Crystal & Symmetry & System & experiment & Functional & Remark & Result \\
\hline
CdCl2 & #166 & - & volume = 24.94 Å³/atom (diffraction) & DFT-LDA & - & average volume per atom 23 Å^3/atom \\
rock-salt HfN & Fm-3m & (001) surface, 9.0 Å film & HfN (Fm-3m): work function = 3.7 eV & DFT (r2SCAN) & - & electron work function 2.2 eV \\
Mg3Cd3SeTe5 & #8 & - & - & MACE-MPA-0+D3(BJ) (machine-learned potential) & - & K_0 39 GPa \\
double perovskite Ba2ScNbO6 & - & Cl incorporated on the O sublattice (Cl_O), 8.33% Cl doping & - & DFT (PBEsol) & - & calculated maximum gap around the Fermi energy 2.461 eV; calculated ε(lowest unoccupied) − ε(highest occupied) 0.000 eV \\
LuGaAl2O6 & #146 & Cd incorporated on the Ga sublattice (Cd_Ga), 1 out of 4 & - & DFT (PBE) & - & ΔE_sub 3.7 eV \\
Ba2GaVO6 & #225 & - & - & DFT (PBEsol) & - & enthalpy of formation -2.6 eV atom⁻¹ \\
Ni3Fe & - & (111)-oriented film, thickness ≈ 10 Å, Pd substituted for the outermost Ni & - & DFT (PBE) & - & electron work function 5.1 eV \\
löllingite-type RuAs2 & - & Sn incorporated on the As sublattice (Sn_As), 1 out of 16 & - & PET-OMAD-S (machine-learned potential) & - & ΔE_sub 0.8 eV \\
L10 NiZn & - & (1 1 0) surface plane, film thickness 11.3 Å & - & DFT (PBEsol) & - & electronic DOS in a window of about ±0.2 eV centered on the Fermi energy 0.395 states/eV per atom \\
MgCd3S4 & #11 & (0 1 0) surface plane, film thickness 9.5 Å & - & DFT (PBEsol) & - & electron work function 5.0 eV \\
omega-phase Hf & - & (0001) surface plane, film thickness 13.1 Å & - & MACE-MPA-0 (machine-learned potential) & - & surface energy σ 1.9 J/m^2 \\
CaFe2PAs & #107 & (1 0 0) surface plane, film thickness 7.8 Å & - & DFT (r2SCAN) & doubtful & electronic DOS in a window of about ±0.2 eV centered on the Fermi energy 1.045 states/eV per atom \\
Ti3CN2 & #12 & Mn incorporated on the Ti sublattice (Mn_Ti) (site 1 of 2), 1 out of 15 & - & DFT (PBEsol) & - & ΔE_sub 3.3 eV \\
Ga2Al4SbPAs4 & #21 & - & - & MACE-MPA-0 (machine-learned potential) & - & average volume per atom 24 Å^3/atom \\
In2Ga2S3Te & #8 & 2D sheet, 1-layer-thick film & - & PET-OMAD-S+D3(BJ) (machine-learned potential) & - & cleaving energy 0.4 J/m^2 \\
Be2CdZnTe3Se & #8 & - & - & revPBE+D3 & - & calculated bandgap 1.9 eV \\